Task: estimate the a hybrid's calculation of manganese's light (HSE06 ΔSCF on r²SCAN+U's structure, scaled to measurement) result for Sr2La2Mg2TaSbO12 (P21) (ion: Mn4+).
Answer: Mn⁴⁺ R-line energy 1.78 eV